Simulation summary

compound  symmetry  theory  result  lab value
defect chalcopyrite CdGa2S4  I-4  optB88-vdW  cell parameter a 5.581 Å; lattice constant c 10.307 Å  a = 5.577, c = 10.08 Å (defect chalcopyrite, 298 K)
GaMo4S8  F-43m  AM05  cell parameter a 9.674 Å  a = 9.74 Å (diffraction)
rock-salt SrS  Fm-3m  vdW-DF2  cell parameter a 6.144 Å  a = 6.015 Å
B2 YCu  -  LAK  cell parameter a 3.529 Å  a = 3.476 Å (CsCl type, 298 K)